## La₂BaSe₃ (#164), sulfur-for-selenium substitution (next to 3 Ba and 3 La), 1 in 12
r2SCAN meta-GGA results
substitution energy: -0.20 eV

## Fe₁₁Si₅ (#221), antimony-for-silicon substitution (site 2 of 3), 20% Sb
HSE06 hybrid DFT results
density of states within about 0.4 eV of the Fermi level: 0.401 states/eV per atom
spin polarisation near the Fermi level: -46.52 %
net spin moment of the cell: 28.2 μB
largest spin moment on one atom: 3.101 μB

## ordered PtTe₀.₈₇₅Se₀.₁₂₅ (#160)
SG4 results
remark: doubtful: it includes the strain energy of another functional's geometry
formation energy: -0.32 eV per atom

## C14 Laves phase ScTc2 (P63/mmc), (10-10) surface, 9.0 Å film
r2SCAN+SOC results
remark: doubtful: it includes the strain energy of another functional's geometry
surface energy: 2.26 J/m²

## ZnGaInO₄ (#160), manganese-for-gallium substitution, 1 in 4
HISS results
theoretical widest gap near the Fermi level: 4.151 eV
theoretical gap between filled and empty levels: 4.151 eV
net spin moment of the cell: 4 μB
largest spin moment on one atom: 3.469 μB
observed: undoped ZnGaInO4 (R-3m): band gap = 3.27 eV (powder, optical gap)

## AgCdInS3 (Cm), (010) surface, 4.1 Å film
r2SCAN meta-GGA results
surface energy: 0.36 J/m²

## ZrS₂Br₂ (#12), 2D sheet, 1 layer
HSE06+BSE results
binding energy of the lowest direct exciton: 1.611 eV
energy of the lowest bright exciton: 1.948 eV

## Pt₃Co₁₃ (#187)
BEEF-vdW results
density of states within about 0.4 eV of the Fermi level: 1.004 states/eV per atom
spin polarisation near the Fermi level: -65.08 %
largest spin moment on one atom: 1.734 μB

## IrPtSi (F-43m), (110) surface, 6.0 Å film
HISS+SOC results
remark: doubtful
density of states within about 0.2 eV of the Fermi level: 0.372 states/eV per atom

## wurtzite-stannite HgCu₂GeS₄ (#31)
r2SCAN meta-GGA results
formation energy: -0.38 eV per atom

## Ca4Mg (P-421c), (110) surface, 5.0 Å film
r2SCAN meta-GGA results
surface energy: 0.48 J/m²

## TaO (#221), (110) slab, 15.8 Å film
AM05 results
density of states within about 0.2 eV of the Fermi level: 0.442 states/eV per atom